Task: estimate the LAK result for HfTi2MoSi4 (Pmm2, orthorhombic).
Answer: density of states N(E) averaged over approximately E_F ± 0.2 eV 0.472 states/eV per atom

Task: estimate the PBE+D2 result for orthorhombic SRO ((100) biaxial strain, ε = +2.4%).
Answer: density of states N(E) averaged over approximately E_F ± 0.4 eV 0.857 states/eV per atom

Task: estimate the PET-MAD-S 1.6+D3(BJ) (machine-learned potential) result for CdI2-type hafnium disulphide (remark: without LO-TO splitting).
Answer: maximum zone-center phonon frequency (no LO-TO splitting) 324 cm^-1
Experimentally, HfS2 (P-3m1) has a highest zone-centre phonon of 338 cm⁻¹ (Raman at room temperature).

Task: estimate the DFT (PBE) result for an isolated sheet of SnCuO2 (uniaxial Δa/a_0 = +1.6% at fixed transverse dimensions, with a the shortest lattice vector).
Answer: strain-induced change in total energy 2.063 meV per atom and σ_2D (uniaxial, tensile positive) 1.062 N/m

Q: What does DFT (PBE) give for CdHgW2O8 (P2, monoclinic)?
A: The average volume per atom is 13.4 Å³ per atom.

Task: estimate the DFT (PBE) result for Pb3Si3N8 (P-6, hexagonal).
Answer: average volume per atom 14.2 Å³ per atom

Task: estimate the PBE+D3(BJ) result for InGaSeTe (P-6m2, hexagonal) (+1.2% uniaxial strain parallel to [11-20]).
Answer: strain-induced change in total energy 0.662 meV per atom and uniaxial stress (tension positive) 0.662 GPa

Task: estimate the DFT (r2SCAN) result for an isolated sheet of PbHgSe2.
Answer: orientationally averaged effective hole mass (harmonic average) 0.114 m_e

Task: estimate the LDA (VWN) result for WMo2 (P-3m1, trigonal) (+1.5% uniaxial strain parallel to [0001]).
Answer: density of states N(E) averaged over approximately E_F ± 0.2 eV 0.572 states/eV per atom and mean Fermi speed 7.521 10⁵ m/s

Q: What does HSE06@PBE give for B3AlP4 (Cm, monoclinic)?
A: The calculated electronic band gap is 1.24 eV.

Q: What does DFT (PBEsol) give for ZnSiN2 (Pna21) (on the lattice of ZnGeN2)?
A: The calculated electronic band gap is 2.43 eV.

Task: estimate the DFT (PBEsol) result for Ga2PAs (Cm, monoclinic) ((010) biaxial strain, ε = +1.2%).
Answer: strain-induced change in total energy 2.869 meV per atom and ⟨σ_∥⟩ (tension positive) 1.894 GPa

Task: estimate the PBE+U result for MgZnO2 (P-6m2, hexagonal) ((10-10) biaxial strain, ε = -2.25%).
Answer: average volume per atom 11.0 Å³ per atom

Task: estimate the PBE+D3(BJ) result for bismuth(III) sulfide (R-3m, rhombohedral).
Answer: calculated lowest direct bandgap 0.567 eV
Measurements on Bi2S3 (Pnma) find a smallest direct gap of 1.7 eV (electrodeposited film).

Task: estimate the DFT (PBEsol) result for TiNbGe2 (Amm2, orthorhombic) ((100) biaxial strain, ε = +0.75%).
Answer: first-shell Ti bond distance (max.) 3.083 Å and strain perpendicular to the (100) plane -0.602 %

Task: estimate the GFN1-xTB (tight binding) result for Ga3PAs2 (P3m1, trigonal) (+1.5% biaxial strain in (0001), no Poisson relaxation).
Answer: lowest ω_opt(Γ) (< 0 if imaginary) 47.64 cm^-1

Task: estimate the DFT (PBEsol) result for AlCu (P4/mmm) (+0.75% biaxial strain in the (001) plane).
Answer: unit cell dimension a 2.839 Å, c-axis lattice parameter 3.253 Å, ρ_calc 5.733 g/cm^3, average nearest-neighbour interatomic distance 2.584 Å, shortest Cu–neighbor distance in the first coordination shell 2.584 Å and first-shell Cu bond distance (max.) 2.839 Å
In the lab, unstrained AlCu (body-centered orthorhombic) shows a density of 5.13 g/cm³.

Task: estimate the DFT (PBE) result for HfMoWTiO8 (Pm, monoclinic) (remark: doubtful: it includes the strain energy of another functional's geometry).
Answer: formation enthalpy -2.45 eV/atom

Q: What does RPBE give for Fe3Co2Mn7 (P-4m2, tetragonal)?
A: The density of states N(E) averaged over approximately E_F ± 0.4 eV is 1.475 states/eV per atom.

Task: estimate the SevenNet-l3i5 (machine-learned potential) result for NaCuAs (P63/mmc, hexagonal).
Answer: Hill-averaged shear modulus G_H 17.49 GPa, VRH Young's modulus 46.11 GPa, elastic constant C11 95.80 GPa, elastic constant C12 61.47 GPa, elastic constant C13 18.38 GPa and elastic constant C33 44.29 GPa

Q: What does DFT (LDA) give for Lu3In2P5 (C2/m, monoclinic)?
A: The ρ_calc is 7.478 g/cm^3, the average nearest-neighbour interatomic distance is 2.705 Å, the unit cell dimension a is 12.70 Å, the b-axis lattice constant is 3.870 Å, the c-axis lattice parameter is 9.442 Å and the conventional unit-cell parameter β is 119.5 deg.

Task: estimate the vdW-DF-cx result for AlB2Sb3 (P3m1, trigonal).
Answer: density of states N(E) averaged over approximately E_F ± 0.4 eV 0.393 states/eV per atom

Task: estimate the DFT (LDA) result for wurtzite gallium antimonide.
Answer: average volume per atom 27.8 Å³ per atom

Q: What does DFT (r2SCAN) give for W2B (Pbcn)?
A: The formation enthalpy is -0.10 eV/atom.
Experimentally, W2B (tetragonal C16 CuAl2-type, I4/mcm) has a formation enthalpy of -0.226 eV/atom (298 K).

Q: What does DFT (PBEsol) give for Ti3SnO4 (Imm2, orthorhombic)?
A: The density of states N(E) averaged over approximately E_F ± 0.2 eV is 0.454 states/eV per atom.

Task: estimate the PBE+D3(BJ) result for lead tetrafluoride (I4/mmm, tetragonal) (cell parameters taken from SnF4).
Answer: average nearest-neighbour interatomic distance 2.034 Å and average nearest-neighbor distance at the 6-coordinate Pb site 2.050 Å

Task: estimate the MACE-MPA-0 (machine-learned potential) result for In4PAsSb2 (I-4) (remark: without LO-TO splitting).
Answer: maximum zone-center phonon frequency (no LO-TO splitting) 290 cm^-1

Q: What does DFT (PBE) give for PbHgTe2 (P3m1, trigonal)?
A: The formation enthalpy is -0.19 eV/atom.

Q: What does MACE-MPA-0 (machine-learned potential) give for weberite-type Y3TaO7 (C2221, orthorhombic)?
A: The formation enthalpy is -3.56 eV/atom.

Q: What does rev-vdW-DF2 give for AgIn2 (I4/mcm, tetragonal)?
A: The average volume per atom is 25.2 Å³ per atom.
Experiment gives it a volume of 22.17 Å³/atom (diffraction).

Task: estimate the DFT (PBE) result for wurtzite zinc(II) oxide (P63mc, hexagonal) (remark: without LO-TO splitting).
Answer: maximum zone-center phonon frequency (no LO-TO splitting) 537 cm^-1
As measured, ZnO (P63mc) has a highest zone-centre phonon of 551.7 cm⁻¹ (single crystal, 10 K, inelastic neutron scattering).

Q: What does PET-MAD-S 1.6 (machine-learned potential) give for PZO (Pm-3m, cubic) (external pressure of 5 GPa)?
A: The average volume per atom is 14.0 Å³ per atom.
As measured, PbZrO3 (Pbam) at ambient pressure has a volume of 14.25 Å³/atom (300 K, diffraction).